Calculated properties

DFT (PBE) predicts that a monoclinic ordered Hf0.5Ti0.5O2(100) slab (P21) (9.9 Å thick film) has a CBM depth below vacuum of 4.88 eV. Experiment gives SiS2 (Ibam) a = 5.564 Å (structure determination, on the paper's own axes). PBE+D3(BJ) predicts that orthorhombic SiS2 has a lattice parameter a of 5.390 Å, a lattice parameter b of 9.545 Å and a lattice parameter c of 5.520 Å. DFT (PBE) gives the neutral point defect V(Mo) in bcc Mo (supercell of 32 atoms) an electronic DOS in a window of about ±0.4 eV centered on the Fermi energy of 0.647 states/eV per atom. r2SCAN meta-GGA predicts that tetragonal Ac4O4Br3Cl (I4mm) has an ε(0) of 13.3. HSE06 hybrid DFT gives GeSiN2O (Cm) a calculated E_g of 5.13 eV. LAK gives a trigonal Cd2BaP2(10-11) slab (P-3m1) (6.9 Å thick film) (remark: doubtful: it includes the strain energy of another functional's geometry) a surface formation energy of 0.41 J/m2. DFT (PBEsol) predicts that Zn2Sc3GaO8 (R-3m) (remark: doubtful: it includes the strain energy of another functional's geometry) has a formation energy from the elements of -2.69 eV atom⁻¹. SevenNet-l3i5 (machine-learned potential) predicts that the neutral point defect V(Si) in orthorhombic PtHfSi (Pnma) (24-atom cell, chemical potentials of the pure elements) has a formation energy E_f of 1.94 eV. PET-MAD-S 1.6 (machine-learned potential) predicts that the neutral point defect In(Sc) in orthorhombic AlInSc2N4 (Pmmm) (32-atom cell, chemical potentials of the pure elements) has a formation energy E_f of 4.70 eV. Experimentally, Mg (hcp, P63/mmc) has a vacancy formation energy of 0.79 eV (one of two values listed). r2SCAN meta-GGA predicts that the neutral point defect V(Mg) in alpha-Mg (36-atom cell, chemical potentials of the pure elements) (remark: doubtful: it includes the strain energy of another functional's geometry) has a formation energy E_f of 0.99 eV. PBE+D3 gives the neutral point defect V(Bi) (site 6 of 8) in monoclinic ordered Bi2Se1.5Te1.5 (Pm) (40-atom cell, chemical potentials of the pure elements) (remark: doubtful: it includes the strain energy of another functional's geometry) a formation energy E_f of 1.88 eV. PBE+D3(BJ) gives BiSbSe2Te (R3m) a conduction-band effective mass of 0.12 m_0. HSE06@PBE gives a sheet of MoSeTe (P63mc) (1 layer) (remark: doubtful) an ionization potential (IP) of 5.57 eV. DFT (PBE) predicts that the (010) surface of Ir3Pt (Pmmn) (3.8 Å film) has a calculated E_g of 0.00 eV. DFT (PBEsol) gives a trigonal NiCo2Si6(11-20) slab (P-3m1) (5.6 Å thick film) a mean nearest-neighbor separation of 2.281 Å, a distance between the top and bottom atomic planes of the slab of 3.835 Å and a shortest interatomic distance of 2.264 Å. r2SCAN meta-GGA predicts that the neutral point defect Si(i) in tr6-CaSi2 (24-site supercell, μ_Si at the Si-rich limit) has a formation energy E_f of 2.55 eV. SevenNet-l3i5 (machine-learned potential) gives the neutral point defect V(Ge) in orthorhombic Li4GeO4 (Cmcm) (36-atom cell, chemical potentials of the pure elements) a formation energy E_f of 11.98 eV. DFT (PBEsol) predicts that rhombohedral Al2LuYO6 (R32) has a mean atomic volume of 9.9 Å³ per atom. DFT (PBE) predicts that a (001)-oriented film of ZrC (thickness ≈ 9 Å) has a lattice parameter a of 3.324 Å, a mean nearest-neighbor separation of 2.300 Å and a thickness d from the bottommost to the topmost atom of 7.027 Å. DFT-LDA predicts that the (100) surface of Au3In (Pmmn) (9.4 Å film) has an E_vac − E_F of 5.18 eV. DFT (PBE) gives a L11 PtCo(11-20) slab (R-3m) (6.8 Å thick film) a magnetic moment of 1.17 Bohr magnetons per atom. DFT (PBEsol) gives the neutral point defect V(Al) (site 2 of 3) in rhombohedral ordered Ga0.5Al1.5O3 (R3) (supercell of 40 atoms) a mean radial shift ⟨Δr⟩ of the defect's first neighbours (negative if inward) of 0.177 Å and a maximum displacement of a host atom from its unrelaxed position of 0.229 Å. DFT (PBE) predicts that W substituting for Hf in Ti2HfCN2 (P3m1) (1 in 4) has an energy of substitution of 2.47 eV. DFT (PBE) gives Pt substituting for Cu (6-fold site) in LuCu5 (F-43m) (1 in 20) an electronic DOS in a window of about ±0.4 eV centered on the Fermi energy of 0.467 states/eV per atom.